DFT results

1. BiTeCl (space group P6₃mc, hexagonal): revPBE (remark: it relaxed far from the starting structure) E_form -0.62 eV atom⁻¹; vs measured: formation enthalpy -165 kJ/mol (give or take 0.023, at 298 K, from vapour pressures)
2. A15 Zr₃Au (space group Pm3̄n, cubic): BEEF-vdW cell volume per atom 21.2 Å³ per atom; vs measured: volume 20.64 Å³/atom (diffraction)
3. orthopyroxene-type MnGeO₃: LDA (remark: in its own antiferromagnetic order) total magnetic moment per atom 0.00 μB/atom
4. cubic ZrO2 (space group Fm-3m): MS2 computed lowest direct bandgap 4.09 eV; vs measured: ZrO2 (monoclinic, P21/c): smallest direct gap 5.3 eV (electron energy loss spectroscopy)